C10H10Br4 (space group P21/c), at 6 GPa
functional: r2SCAN+D3(BJ)
average volume per atom: 10.0 Å^3/atom
experimental value: C10H10Br4 (P21/c) at ambient pressure: volume = 12.87 Å³/atom (298 K, diffraction)

CeIrCoSi2 (space group C2)
functional: DFT (PBEsol)
average volume per atom: 15.7 Å^3/atom

lanthanum nickel palladium silicide La2Ni4PdSi3 (space group P-4m2)
functional: DFT (PBEsol)
average volume per atom: 16.0 Å^3/atom

Co3Ga (space group I4/mmm)
functional: DFT (PBEsol)
average volume per atom: 11.1 Å^3/atom

magnesium lutetium tungsten oxide Mg2LuWO6 (space group R3)
functional: DFT (PBEsol)
average volume per atom: 11.2 Å^3/atom

HfPt2Se5Te (space group P3m1), +0.75% equibiaxial strain in (0001)
functional: r2SCAN+rVV10
average volume per atom: 23.5 Å^3/atom

InAg2Sb (space group P21/m)
functional: PET-OMat-S (machine-learned potential)
average volume per atom: 22.6 Å^3/atom

Nb-Ir compound NbIr2 (space group Fd-3m)
functional: PET-OMat-S (machine-learned potential)
average volume per atom: 16.3 Å^3/atom

Cl2HgO2Pb2 (space group C2/m)
functional: r2SCAN+rVV10
average volume per atom: 21.6 Å^3/atom

Hf-Ru-Zn compound Hf4Ru3Zn (space group P4/mmm)
functional: HSE06 hybrid DFT
average volume per atom: 17.1 Å^3/atom

beryllium mercury sulfide Be3HgS4 (space group P-43m)
functional: r2SCAN meta-GGA
average volume per atom: 17.1 Å^3/atom

FeSbO4 (space group I41md)
functional: DFT (PBEsol)
average volume per atom: 11.0 Å^3/atom